Simulation summary

[r2SCAN+rVV10] RhTi2 [I4/mmm]: energy of formation = -0.67 eV per atom
[r2SCAN+rVV10] terbium oxide chloride (TbOCl) [R-3m]: energy of formation = -3.52 eV per atom [experimental value: TbOCl (P4/nmm): formation enthalpy = -981.8 kJ/mol (powder, average of published experimental values)]
[r²SCAN] ordered Mg0.8Zn0.2O [I4/mmm]: energy of formation = -2.69 eV per atom
[r2SCAN+rVV10] AgO8P2Tl5 [P1]: energy of formation = -1.59 eV per atom
[GGA-PBEsol] Hf2Si2Ta [P4/mbm]: energy of formation = -0.85 eV per atom
[r²SCAN] B2CdLi2 [P-6m2]: energy of formation = -0.21 eV per atom
[r2SCAN+D4] ordered Cd0.5Zn0.5Cl2 [I-4]: energy of formation = -1.37 eV per atom
[r²SCAN] Hf2Zr3Ir3N [Cmcm]: energy of formation = -1.12 eV per atom
[r²SCAN] As2Au3BiCa3 [P-62m]: energy of formation = -0.87 eV per atom
[r2SCAN+U] CuNiO2 [C2/m]: energy of formation = -1.01 eV per atom
[r2SCAN+rVV10] Ba2Cu2HfSe5 [C2/m]: energy of formation = -1.51 eV per atom
[r²SCAN] GaGeSr6 [P-6], spin-paired calculation: energy of formation = -0.33 eV per atom
[r²SCAN] Cu3MgS8 [P21]: energy of formation = -0.38 eV per atom
[r²SCAN] In2OsZr6 [P-62m]: energy of formation = -0.35 eV per atom
[HSE06+D3] HfNCl [Pmmn]: energy of formation = -2.02 eV per atom
[r²SCAN] Be(N3)Br [P21/c]: energy of formation = -0.26 eV per atom
[r2SCAN+rVV10] BiRbS2 [C2/c]: energy of formation = -0.88 eV per atom
[r²SCAN] CuNa2P [Cmcm]: energy of formation = -0.48 eV per atom
[r²SCAN] Ni2ScZr3 [Fmm2]: energy of formation = -0.27 eV per atom
[r²SCAN] OPdTi3 [Pm-3m]: energy of formation = -1.39 eV per atom
[r²SCAN] niobium(IV) oxide (NbO2) [I41/amd]: energy of formation = -2.72 eV per atom [experimental value: NbO2 (I41/a): formation enthalpy = -796.2 kJ/mol (298 K)]
[r²SCAN] YBC [Pnnm]: energy of formation = -0.58 eV per atom
[GGA-PBEsol] Ir2RaSi2 [I4/mmm]: energy of formation = -0.73 eV per atom
[r2SCAN+rVV10] Br3CsYb [Pm-3m]: energy of formation = -2.18 eV per atom